Calculated properties

Cd6S5Se [P3m1, #156] by PET-MAD-S 1.6 (machine-learned potential) -> second-order elastic constant C44 12.58 GPa, ν_VRH 0.384, polycrystalline P-wave velocity 4.007 km s⁻¹, shear sound speed (polycrystalline) 1.742 km s⁻¹, θD^el 198.0 K
Mn2PAs [P-6m2, #187] by RPBE -> density of states within about 0.2 eV of the Fermi energy 0.640 states/eV per atom, Fermi-surface average of vF 3.306 10⁵ m/s, DOS spin polarization near EF -32.13 %, max. atomic spin moment ms 2.773 Bohr magnetons
NbInO4 [Cmmm, #65], (010) plane strained biaxially by +1.2% by PET-OMat-S (machine-learned potential) -> E(ε) − E(0) 5.604 meV atom⁻¹, average in-plane stress (σxx + σyy)/2 (tensile > 0) 5.645 GPa
SiGe5N8 [I-4, #82], (001) plane strained biaxially by +0.75% by PET-MAD-S 1.6 (machine-learned potential) -> E(ε) − E(0) 1.113 meV atom⁻¹, average in-plane stress (σxx + σyy)/2 (tensile > 0) 2.172 GPa
HfSSe [P3m1, #156], (0001) plane strained biaxially by +0.5% by DFT (PBE) -> calculated lowest direct band-gap energy E_dir 1.580 eV
L12 Sn3La [Pm-3m, #221] by r2SCAN meta-GGA -> Fermi-surface average of vF 6.625 10⁵ m/s, VRH shear modulus G 29.80 GPa, VRH Young's modulus 76.74 GPa, second-order elastic constant C11 88.62 GPa, second-order elastic constant C12 45.91 GPa, second-order elastic constant C44 37.26 GPa; vs experiment: Young's modulus = 64 GPa (nanoindentation), C11 = 70.5 GPa (295 K, inelastic neutron scattering), C12 = 42 GPa (295 K, inelastic neutron scattering), C44 = 33.5 GPa (295 K, inelastic neutron scattering)
AlNi2PtCu4 [R-3m, #166] by WC -> density of states within about 0.2 eV of the Fermi energy 0.512 states/eV per atom
W4V3N7 [P3m1, #156], under uniaxial strain of -0.8% in the [0001] direction by DFT (PBEsol) -> density of states within about 0.4 eV of the Fermi energy 0.417 states/eV per atom, E(ε) − E(0) 1.455 meV atom⁻¹, applied uniaxial stress (σ > 0 for tension) -5.989 GPa
Ni2CoRu [R3m, #160] by MACE-MPA-0 (machine-learned potential) -> volume 12 A^3/atom
CdAg [P-6m2, #187] by CHGNet 0.3.0 (machine-learned potential) -> VRH shear modulus G 7.07 GPa, VRH Young's modulus 20.36 GPa, second-order elastic constant C11 61.64 GPa, second-order elastic constant C12 51.43 GPa, second-order elastic constant C13 53.57 GPa, second-order elastic constant C33 82.66 GPa
HfSnSiO6 [P2, #3] by GLLB-SC -> calculated lowest direct band-gap energy E_dir 6.603 eV
beta-Si3N4, strained +2.25% in shear between [11-20] and [1-100] by PBE+D3 -> electron effective mass m* 0.49 m_e; vs experiment: Si3N4 (amorphous): electron mass = 0.5 m_e (film, approximate value)